Calculated properties

Task: estimate the CHGNet 0.3.0+D3(BJ) (machine-learned potential) result for hcp Ar in P63/mmc.
Answer: volume 40.5 Å³ per atom

Task: estimate the HISS result for hexagonal ErV$_{2}$ in P6/mmm, no. 191.
Answer: spin polarisation near the Fermi level -1.04 % and largest spin moment on one atom 3.011 μB

Task: estimate the DFT (r2SCAN) result for RhNi3Pd2 in P4/mmm.
Answer: computed band gap 0.00 eV

Task: estimate the HISS result for orthorhombic Ti$_{5}$Ga in Cmmm, no. 65.
Answer: computed band gap 0.00 eV

Q: What does r²SCAN+D3(BJ) give for triclinic C$_{6}$H$_{8}$I$_{4}$Hg$_{2}$N$_{2}$ in P-1, no. 2?
A: The volume is 17.7 Å³ per atom.

Task: estimate the PET-OMat-S (machine-learned potential) result for ZrMn2Zn3 in P4/mmm (-2% biaxial strain in the (001) plane).
Answer: energy relative to the unstrained cell 1.707 meV/atom and mean in-plane stress, positive in tension -0.766 GPa

Task: estimate the DFT (r2SCAN) result for BaLaFeTaO6 in I-4 (-0.8% uniaxial strain along [100]) (remark: doubtful: the cells may be in different spin or electronic states, so their differences needn't come from the stated change).
Answer: density of states within about 0.2 eV of the Fermi level 0.327 states/eV per atom and largest spin moment on one atom 3.592 μB

Q: What does vdW-DF2 give for rhombohedral BaSrIrMg in R3m, no. 160 (+2.4% biaxial strain in the (0001) plane)?
A: The density of states within about 0.2 eV of the Fermi level is 0.724 states/eV per atom and the mean Fermi velocity is 3.871 10⁵ m/s.

Q: What does DFT (r2SCAN) give for tetragonal ScPtAu$_{2}$ in P4/mmm, no. 123?
A: The density of states within about 0.2 eV of the Fermi level is 0.737 states/eV per atom and the mean Fermi velocity is 3.634 10⁵ m/s.

Q: What does DFT (r2SCAN) give for orthorhombic TaAs$_{2}$BiO$_{10}$ in Fmm2, no. 42 (at 8 GPa)?
A: The density of states within about 0.4 eV of the Fermi level is 0.070 states/eV per atom.

Task: estimate the HSE06+D3 result for monoclinic C$_{3}$H$_{8}$ClNO$_{4}$ in P2$_{1}$/c, no. 14 (at 2 GPa).
Answer: lattice constant a 7.910 Å, lattice constant b 7.678 Å, lattice constant c 9.417 Å, density 1.860 g/cm³, mean distance to the nearest neighbour 1.168 Å and shortest distance from N to its first shell of neighbours 1.023 Å
In the lab, C3H8ClNO4 (P21/c) shows a = 8.1, b = 8.269, c = 9.997 Å (single crystal, 293 K, single-crystal X-ray diffraction, on the paper's own axes).

Q: What does AM05 give for rhombohedral Cd$_{6}$HgTe$_{7}$ in R3m, no. 160 (remark: doubtful: it includes the strain energy of another functional's geometry)?
A: The formation energy is -0.33 eV per atom.

Q: What does MACE-MPA-0 (machine-learned potential) give for tetragonal Cs$_{2}$CdZnF$_{6}$ in P4/mmm, no. 123 (P4/mmm order with 33% unlike pairs)?
A: The volume is 17.5 Å³ per atom.

Task: estimate the TPSS result for TaRh in Pmma.
Answer: density of states within about 0.2 eV of the Fermi level 0.931 states/eV per atom and mean Fermi velocity 4.247 10⁵ m/s

Q: What does DFT (r2SCAN) give for rhombohedral Zn$_{2}$HfSiO$_{6}$ in R3, no. 146?
A: The volume is 10.0 Å³ per atom.

Q: What does DFT (PBEsol) give for tetragonal W$_{2}$Ni$_{6}$SiGe$_{3}$ in I4mm, no. 107?
A: The density of states within about 0.4 eV of the Fermi level is 0.610 states/eV per atom.

Q: What does HISS give for trigonal Sn$_{4}$SSe$_{6}$Te in P3m1, no. 156 (+1.5% uniaxial strain along [11-20])?
A: The density of states within about 0.4 eV of the Fermi level is 0.090 states/eV per atom.

Task: estimate the hybrid DFT (HSE06) result for orthorhombic BaPtO₃ in Cmcm, no. 63 (on the lattice of SrPtO3).
Answer: computed smallest direct gap 2.556 eV

Task: estimate the mTASK result for hexagonal KAuBa$_{2}$Sb$_{2}$ in P-6m2, no. 187.
Answer: computed band gap 0.00 eV

Task: estimate the rVV10 result for triclinic C$_{18}$H$_{12}$F$_{4}$ in P-1, no. 2 (remark: doubtful: the cell isn't fully relaxed).
Answer: formation energy -0.30 eV per atom

Task: estimate the DFT (PBEsol) result for LaPO4 in I41/a (remark: doubtful: two programs disagree under PBEsol).
Answer: mean electron effective mass 5.42 electron masses

Q: What does SevenNet-0 (machine-learned potential) give for rhombohedral TiWCo$_{9}$Cu in R3m, no. 160?
A: The bulk modulus is 204 GPa.

Task: estimate the OFR2 result for Mg3IrO6 in R-3 (-1% biaxial strain in the (0001) plane).
Answer: density of states within about 0.4 eV of the Fermi level 0.619 states/eV per atom

Q: What does HISS give for orthorhombic CaPdAu in Imma, no. 74?
A: The density of states within about 0.2 eV of the Fermi level is 0.234 states/eV per atom.